Simulation summary

* Ca16Hf15TeO48 (P1): DFT (r2SCAN) shear modulus μ 91 GPa, Young modulus 230 GPa
* NbReO6 (P2_1, No. 4): hybrid DFT (HSE06) calculated VBM–CBM gap 2.72 eV
* KYSiS4 (P21): a calculation of Ce³⁺'s light (PBEsol ΔSCF and a learned potential's force constants) spectral width of each of the two Ce³⁺ luminescence bands at T = 300 K 226 meV
* BiMgSbO6 (P4_2nm, No. 102): r2SCAN+rVV10 calculated density 7.02 g/cm³, decomposition energy ΔEd (compound minus competing phases) 11 meV/atom, atomisation energy per atom 4.43 eV per atom
* LaTh2C6 (C2/c, No. 15): DFT (r2SCAN) volume per atom 16.2 Å^3/atom
* Ba4Te3 (R-3m, No. 166): rev-vdW-DF2 calculated VBM–CBM gap 0.00 eV
* Tl4RhRu3O14 (Pmna, No. 53): DFT (r2SCAN) E_f -1.02 eV per atom
* Si(HPO4)2 (P1, No. 1): hybrid DFT (HSE06) calculated VBM–CBM gap 8.04 eV
* CuMgScS3 (R3m, No. 160): DFT (r2SCAN) calculated density 3.24 g/cm³, atomisation energy per atom 4.59 eV per atom
* PmCdF5 (010) (P-1, No. 2): r2SCAN+rVV10 surface energy σ 0.87 J/m2
* Sr3Mg3Al8 (Immm, No. 71): DFT (r2SCAN) shear modulus μ 36 GPa, Young modulus 87 GPa
* rubidium niobate (P4mm, No. 99): hybrid DFT (HSE06) net spin moment 0.00 μB/atom
* Ta2OsHg (P4/nmm, No. 129): DFT (r2SCAN) calculated density 17.58 g/cm³, decomposition energy ΔEd (compound minus competing phases) 194 meV/atom, atomisation energy per atom 6.21 eV per atom, DOS(EF) 0.51 per eV per atom
* ZnAl2GeSb4 (I-42m, No. 121): r2SCAN+rVV10 calculated density 4.92 g/cm³, atomisation energy per atom 3.17 eV per atom
* LiTl8YCu6F24 (Pm-3, No. 200): DFT (PBEsol) shear modulus μ 24 GPa, Young modulus 62 GPa
* BaSrTi2O6 (R3m): DFT (r2SCAN) calculated density 5.54 g/cm³, decomposition energy ΔEd (compound minus competing phases) 9 meV/atom, atomisation energy per atom 6.43 eV per atom
* CdZnF4 (001) (I4_1/a, No. 88): DFT (r2SCAN) surface energy σ 0.56 J/m2
* tantalum monoxide (221) (Pm-3m, No. 221): DFT (PBEsol) E_vac − EF 3.83 eV
* Zn3BeO4 (Cm, No. 8): hybrid DFT (HSE06) calculated minimum vertical gap between the valence and conduction bands 3.23 eV, calculated density 5.30 g/cm³
* Y3Mg50Zr (P3m1, No. 156): DFT (r2SCAN) (remark: the magnetic order is undecided) net spin moment 0.00 μB/atom
* calcium oxide (10-12) (P6_3/mmc, No. 194): DFT (r2SCAN) surface energy σ 1.38 J/m2 [measured: CaO (Fm-3m): mean surface energy 1.31 J/m² (298 K, surface enthalpy)]
* CaIn2As2 (10-10) (P6_3/mmc, No. 194): r2SCAN+rVV10 E_vac − EF 3.60 eV
* CaNb2Ir2 (105) (I4/mmm, No. 139): DFT (r2SCAN) E_vac − EF 3.45 eV
* W4SiB4H (Imm2, No. 44): DFT (r2SCAN) calculated density 13.64 g/cm³, atomisation energy per atom 6.44 eV per atom, DOS(EF) 0.31 per eV per atom